Compound; Symmetry; Case; experimental value; Method; Remark; Result
La3SnN2; I4/mmm; under 1 GPa pressure; -; AM05; -; mean density of states in a window of roughly ±0.2 eV centred on EF 0.553 states/eV per atom
Pt3Au7; Amm2; -; -; DFT-r2SCAN; -; "calculated density 19.38 g/cm³; average nearest-neighbour interatomic distance 2.846 Å; unit cell dimension a 4.109 Å; lattice constant b 4.052 Å; unit-cell edge length c 20.21 Å; mean Au-site bond distance (CN = 12) 2.882 Å"
Hf3IrCu2Al3; P-62m; under 12 GPa pressure; -; DFT-r2SCAN; -; volume per atom 15.3 Å³/atom
NbRu2Al; Pm-3m; -; -; DFT-HSE06; doubtful: it includes the strain energy of another functional's geometry; ΔE vs. Fm-3m order 103.8 meV per atom
RbSbSeTe; R3m; -; -; PET-OMAD-S (machine-learned potential); -; volume per atom 33.2 Å³/atom
Mg3YLu2Co2Au; Amm2; -; -; DFT-r2SCAN; -; mean density of states in a window of roughly ±0.2 eV centred on EF 0.741 states/eV per atom
Ag2AsOF5; Imm2; (001) plane strained biaxially by +2%, remaining dimensions unchanged; -; DD-RSH-CAM; -; "optical reflectivity at a wavelength of 589 nm 2.738 %; 589 nm refractive index 1.397; optical extinction coefficient at a wavelength of 589 nm 0.000; 193 nm refractive index 1.490; optical extinction coefficient at a wavelength of 193 nm 0.000"
Sc2MnFeIr2Al2; P-4m2; -; -; rVV10; -; "elastic stiffness coefficient c13 106.2 GPa; elastic stiffness coefficient c33 203.2 GPa; elastic stiffness coefficient c44 94.17 GPa; largest single-site spin moment (m_max) 3.043 μ_B; magnetocrystalline anisotropy energy (MAE, easy axis positive) 0.046 meV per atom; volumetric magnetocrystalline anisotropy Kmc (positive for easy axis, negative for easy plane) 0.488 MJ/m³"
Pb2Si6C7Ge; R3m; cell parameters taken from Sn2Si6C7Ge; -; DFT-r2SCAN; -; "average nearest-neighbour interatomic distance 1.948 Å; mean Pb-site bond distance (CN = 4) 2.158 Å"
lonsdaleite (carbon); -; -; volume 5.66 Å³/atom (diffraction); DFT-r2SCAN; -; volume per atom 5.7 Å³/atom
CsRbMgI4; Cmmm; -; -; DFT-PBEsol; -; CBM effective mass 0.43 m₀
HfPd2In; P4/mmm; +0.75% [100] uniaxial strain; -; PET-OMat-S (machine-learned potential); -; volume per atom 18.5 Å³/atom